First-principles data

[RPBE] NiCoFe2 in P4mm: net magnetic moment = 1.95 μB per atom
[PBEsol] VZrTe8 in P422, +0.5% uniaxial strain along [110]: net magnetic moment = 0.07 μB per atom
[PBE] V2LaGeSi in Imma: net magnetic moment = 0.00 μB per atom
[PBE] diiron nitride in P-31m: net magnetic moment = 1.04 μB per atom [experiment: Fe2N (ζ, Pbcn): saturation moment per atom = 0.033 μB (0 K)]
[PBEsol] MnMg6LiO8 in P4/mmm, -2% biaxial strain in the (100) plane: net magnetic moment = 0.25 μB per atom
[LDA (VWN)] rutile vanadium dioxide in P42/mnm: net magnetic moment = 0.32 μB per atom
[r²SCAN] CuInCo in P3m1: net magnetic moment = 0.00 μB per atom
[LDA+U] manganese dibromide in C2/m, +1.6% biaxial strain in the (001) plane: net magnetic moment = 0.00 μB per atom
[LDA] MnPS3 in C2/m, +2.25% uniaxial strain along [010]: net magnetic moment = 0.00 μB per atom
[PBEsol] stannite-type copper manganese tin sulfide, +2% biaxial strain in the (110) plane: net magnetic moment = 0.61 μB per atom [experiment: unstrained Cu2MnSnS4 (I-42m): saturation moment per atom = 0.5875 μB (in a saturating field, 1.4 K, vibrating-sample magnetometry)]
[PBE] Co2PtAs2 in Ibam: net magnetic moment = 0.00 μB per atom
[LDA] FeLiS2 in P-3m1: net magnetic moment = 0.24 μB per atom
[PBE] MnFe2Co in R-3m, +2% uniaxial strain along [11-20] (remark: doubtful): net magnetic moment = 0.99 μB per atom
[PBEsol] chromium(III) iodide, 2D form, +0.75% biaxial strain in its plane: net magnetic moment = 0.75 μB per atom
[AM05] Ni2PtFe4 in R-3m, on the lattice of Fe4CoNi2: net magnetic moment = 1.80 μB per atom
[PBEsol] CrTi2CN2 in P-3m1, -0.75% biaxial strain in the (11-20) plane: net magnetic moment = 0.36 μB per atom
[PBE+U] Pb3V4O13 in R3m: net magnetic moment = 0.00 μB per atom
[PBE] Sr2RhO4 in I4/mmm, at 3 GPa: net magnetic moment = 0.15 μB per atom
[PBE+U] VFe2O3F3 in Pmn21: net magnetic moment = 0.00 μB per atom
[PBE] MnLiSeTe in Cm, +3% uniaxial strain along [100]: net magnetic moment = 0.00 μB per atom
[LDA] Sn2CuGeO4 in Cm: net magnetic moment = 0.00 μB per atom
[LDA] V2S3Se in P-6m2, +3% biaxial strain in the (0001) plane: net magnetic moment = 0.20 μB per atom
[PBE] VTiO4 in Cmmm, -2% uniaxial strain along [010]: net magnetic moment = 0.17 μB per atom
[PBE] Mn2PBr in P3m1 (remark: not the ground state): net magnetic moment = 1.76 μB per atom
[revPBE] ordered Zr0.5Ti0.5BiBr, 2D form (remark: doubtful): net magnetic moment = 0.07 μB per atom
[r²SCAN] MnCdSeTe in Cm, -0.75% uniaxial strain along [100]: net magnetic moment = 0.00 μB per atom
[PBE+U] CoK2Te2O6 in C2/m: net magnetic moment = 0.00 μB per atom
[revPBE] Mn2AlNbS6 in R3: net magnetic moment = 0.60 μB per atom
[WC] PdCo6 in C2/m, -3% biaxial strain in the (100) plane: net magnetic moment = 1.45 μB per atom
[r²SCAN] ordered Ta0.5Nb0.5Co2 in R-3m, spins ferromagnetic: net magnetic moment = 1.04 μB per atom
[LDA] VFeCoGe in F-43m: net magnetic moment = 0.48 μB per atom [experiment: VFeCoGe (alloy, Im-3m): saturation moment per atom = 0.4481 μB (100 K, magnetization isotherm to 3 T)]
[PBEsol] CuAu-I-type MnPt, +1% uniaxial strain along [001]: net magnetic moment = 0.00 μB per atom